Calculated properties

crystal; symmetry; case; method; remark; result; expt.
ordered Hf₀.₅Ti₀.₅Si₂; F222; -; optB88-vdW; -; DOS within ~0.2 eV of E_F 0.355 states/eV per atom; -
MoHf₂N₃; P3̄m1; -; PBE; -; DOS within ~0.2 eV of E_F 0.458 states/eV per atom; -
Ba2ZrVO6; P4/mmm; -; rSCAN; -; "DOS within ~0.2 eV of E_F 0.214 states/eV per atom; near-E_F spin polarization 100 %; largest atomic spin magnetic moment 1.024 μB"; -
rock-salt ScN; Fm-3m; +1.5% uniaxial strain along [001], other dimensions held; optB88-vdW; -; "DOS within ~0.2 eV of E_F 0.018 states/eV per atom; elastic strain energy 2.936 meV per atom; axial stress under uniaxial loading (tensile positive) 5.344 GPa"; -
AlMoTi; P3m1; -; PBE; -; "DOS within ~0.2 eV of E_F 0.757 states/eV per atom; mean Fermi velocity ⟨v_F⟩ 3.116 10⁵ m/s"; -
Ni₂LaSi₂; I4/mmm; -; r2SCAN; -; DOS within ~0.2 eV of E_F 0.741 states/eV per atom; -
ordered W₀.₅Mo₀.₅Ge₀.₅Si₁.₅; Amm2; ε_[010] = -1.5%, uniaxial; LDA; doubtful; DOS within ~0.2 eV of E_F 0.122 states/eV per atom; -
Al₂W; Fm3̄m; using the TaAl₂ cell parameters; revPBE; doubtful; DOS within ~0.2 eV of E_F 1.247 states/eV per atom; -
GaCr₃B₄; Pmmm; -; PBEsol; -; DOS within ~0.2 eV of E_F 0.561 states/eV per atom; -
TiBi₂ScO₆; R3; (0001)-plane biaxial strain: -4.5%; PBE; -; "DOS within ~0.2 eV of E_F 0.556 states/eV per atom; elastic strain energy 30.20 meV per atom; average in-plane stress (tensile positive) -6.800 GPa"; -
ThCr2Si2-type Ir₂LuSi₂; -; -; SCAN; -; DOS within ~0.2 eV of E_F 0.291 states/eV per atom; -
Hg2O; Pn-3m; -; rSCAN; doubtful; DOS within ~0.2 eV of E_F 0.349 states/eV per atom; -
ordered Zr₀.₅Ti₀.₅VN₂; P2/m; (001)-plane biaxial strain: -2.4%; r2SCAN; doubtful; "DOS within ~0.2 eV of E_F 0.497 states/eV per atom; elastic strain energy 19.47 meV per atom; average in-plane stress (tensile positive) -13.46 GPa"; -
Fe₅Mn; P3̄m1; (0001)-plane biaxial strain: -0.75%; LDA; -; "DOS within ~0.2 eV of E_F 1.266 states/eV per atom; near-E_F spin polarization 46.08 %; largest atomic spin magnetic moment 2.015 μB"; -
half-Heusler MnNiSb; -; -; r2SCAN; -; "DOS within ~0.2 eV of E_F 0.285 states/eV per atom; mean Fermi velocity ⟨v_F⟩ 7.776 10⁵ m/s; near-E_F spin polarization 56.17 %; largest atomic spin magnetic moment 3.948 μB"; ordered moment = 3.79 μB (for Mn, 15 K, polarized neutron scattering)
Ni2PtCuAl2; P-4m2; at 20 GPa; PBEsol; -; DOS within ~0.2 eV of E_F 0.562 states/eV per atom; -
Al₂IrRh; Fm3̄m; -; PBEsol; -; "DOS within ~0.2 eV of E_F 0.305 states/eV per atom; mean Fermi velocity ⟨v_F⟩ 4.572 10⁵ m/s"; -
MoTiZrN₃; P3m1; -; LDA; -; DOS within ~0.2 eV of E_F 0.489 states/eV per atom; -
Ru2FeSn; Fm-3m; -; PBEsol; -; "DOS within ~0.2 eV of E_F 0.651 states/eV per atom; mean Fermi velocity ⟨v_F⟩ 3.441 10⁵ m/s; near-E_F spin polarization 56.58 %; largest atomic spin magnetic moment 3.069 μB"; ordered moment = 3.16 μB (for Fe, at 15 K, by neutron diffraction, on a powder)
TaVSi₂; R3̄m; -; TPSS; -; "DOS within ~0.2 eV of E_F 0.795 states/eV per atom; mean Fermi velocity ⟨v_F⟩ 3.549 10⁵ m/s"; -
Al₂Zn₂Na; I4/mmm; -; PBE; -; DOS within ~0.2 eV of E_F 0.368 states/eV per atom; -
D03 SnCu₃; -; -; PBEsol; -; "DOS within ~0.2 eV of E_F 0.211 states/eV per atom; mean Fermi velocity ⟨v_F⟩ 12.42 10⁵ m/s"; -
ZnPt₃Mg₂; R3̄m; -; PBEsol; -; DOS within ~0.2 eV of E_F 0.419 states/eV per atom; -
Pt₃Sc; Pm3̄m; using the ScGa₃ cell parameters; PBEsol; -; "DOS within ~0.2 eV of E_F 0.745 states/eV per atom; mean Fermi velocity ⟨v_F⟩ 3.693 10⁵ m/s; polycrystalline shear modulus in the Voigt-Reuss-Hill approximation 80.01 GPa; VRH-averaged elastic modulus E 204.8 GPa; stiffness matrix element C11 237.5 GPa; stiffness matrix element C12 113.7 GPa"; -